Computed values

formula, symmetry, system, functional, remark, result, observed
HfSnGe2O8, Imm2, "neutral Hf-on-Ge antisite (site 1 of 2), 36-atom cell", DFT-r2SCAN, -, average outward displacement of the defect's nearest neighbors 0.121 Å; maximum host-atom displacement 0.176 Å, -
WC-type zirconium monotelluride, -, "substitutional vanadium on the Zr site, 1 in 18", PBEsol+DMFT, -, largest screened d-shell local moment in the paramagnetic phase 2.296 Bohr magnetons; largest equal-time local magnetic moment of any d shell 2.889 Bohr magnetons, -
Nb₂RuSi₂ (1 0 0) surface, P4/mbm, 12.1 Å film, r2SCAN+rVV10, -, calculated band-gap energy 0.00 eV, -
Y3PdZn3Ge2, P-62m, -, PET-OMat-S (machine-learned potential), -, wavenumber of the lowest-lying optical phonon at the Brillouin zone centre (negative if imaginary) 94.71 cm^-1, -
Fe₃Co₂Ni₇, Amm2, "V_Co⁰, 24-atom cell, from the pure elements", PET-OMat-S (machine-learned potential), -, defect formation energy 1.71 eV, -
Ni₂HfGe₂, I4/mmm, -, DFT-r2SCAN, -, DOS within ~0.4 eV of E_F 0.575 states/eV per atom, -
Co8FeRu5Ni2, I-42m, -, DFT-HSE06, doubtful: it includes the strain energy of another functional's geometry, Co₄Fe₃Ni–Co₄Ru₃Ni mixing energy (P4̄m2 endmembers as reference) 22.20 meV per atom, -
Zr2Ti2VN5, R-3m, "Sn substituting for Zr, 1 in 8", DFT-PBEsol, "doubtful: the cells may differ in a second way, such as a distortion that only some of them made, so their differences needn't come from the stated change", DOS within ~0.4 eV of E_F 0.449 states/eV per atom, -
NaLiMgCoF6, R3, -, DFT-HSE06, -, polycrystalline shear modulus in the Voigt-Reuss-Hill approximation 36.98 GPa; Hill-averaged Young's modulus 95.36 GPa; C11 124.5 GPa; C12 51.19 GPa; C13 51.68 GPa; C33 121.2 GPa, -
Ti2V5W5, P3m1, "neutral Ti vacancy (14-fold site), 36-atom cell, from the pure elements", DFT-r2SCAN, -, defect formation energy 3.33 eV, -
VPd (0 0 1) surface, P4/nmm, 17.8 Å film, optB86b-vdW, doubtful: it includes the strain energy of another functional's geometry, surface formation energy 1.92 J m-2, -
Hf3PtCu2Zn3, P-62m, "(10-10) surface, 5.9 Å film", DFT-HSE06, -, work function Φ 3.63 eV, -
SrY₂F₈, C2, "O_F (site 3 of 4), 1 in 24", r2SCAN+D3(BJ), doubtful, calculated largest energy gap near the Fermi level 4.202 eV, -
Hf₄Zr₄Ir₄CoNi₃, P4̄3m, -, HSE12s, doubtful: it includes the strain energy of another functional's geometry, HfZrIrCo–HfZrIrNi mixing energy (F4̄3m endmembers as reference) 2.717 meV per atom, -
V₃Mn₂Co, P4/mmm, "Mn_Co⁰, 24-atom cell, from the pure elements", SOGGA, doubtful: it includes the strain energy of another functional's geometry, defect formation energy -0.43 eV, -
SnSTe (1 1 0) surface, Imma, 8.3 Å film, DFT-r2SCAN, doubtful: this method may have relaxed the cell to another structure than the given one, ionization potential (IP) 5.80 eV, -
Cr₂CoB₂, P4/mbm, -, SevenNet-l3i5 (machine-learned potential), -, wavenumber of the lowest-lying optical phonon at the Brillouin zone centre (negative if imaginary) 161.2 cm^-1, -
Sr₂HgAsSb (0 1 0) surface, Cmc2₁, 16.7 Å film, DFT-PBEsol, -, ionization potential (IP) 2.66 eV, -
Mg₃Y₃CuZn₂ (101̄0) surface, P6̄2m, 12.8 Å film, DFT-r2SCAN, -, calculated band-gap energy 0.00 eV, -
CuAl2-type AgIn₂ (1 0 0) surface, -, 13.6 Å film, r2SCAN+SOC, -, work function Φ 4.12 eV, -
MgV₂O₄, I4₁/amd, -, DFT-HSE06, -, DOS within ~0.4 eV of E_F 0.001 states/eV per atom; largest local spin magnetic moment μ_spin 1.635 Bohr magnetons, "ordered moment = 0.7 μB (for V, neutron diffraction)"
Hf₄CN (0 1 0) surface, Cmmm, 7.5 Å film, DFT-r2SCAN, -, surface formation energy 2.35 J m-2, -
MgAl₂Se₄, I4̄2m, -, DD-r2SCANH, -, calculated largest energy gap near the Fermi level 3.817 eV; calculated energy separation between the highest filled and lowest empty states 3.817 eV, -
Ti₅Ru₄Al (1 0 1) surface, P4/mmm, 12.0 Å film, DFT-PBEsol, -, work function Φ 3.86 eV, -